[r2SCAN-L] LaN2 (Fm-3m): volume per atom = 16.6 Å3/atom
[OFR2] HfZr2Ag (P4/mmm): volume per atom = 20.9 Å3/atom
[HSE06] I6Na2RbTl3 (C2/m): volume per atom = 42.5 Å3/atom
[r2SCAN] Nb3Ta5 (Im-3m): volume per atom = 18.0 Å3/atom
[PET-OMat-S (machine-learned potential)] Ir5Sc4Y (P4/mmm), biaxially strained by +2.4% in the (001) plane: volume per atom = 17.8 Å3/atom
[PBEsol] strontium superoxide (C2/c): volume per atom = 12.1 Å3/atom
[HSE06+D3] C20H18 (C2): volume per atom = 8.9 Å3/atom; vs observed: volume 9.16 Å³/atom (130 K, diffraction)
[rev-vdW-DF2] AsI2 (P-1) (remark: doubtful): volume per atom = 36.9 Å3/atom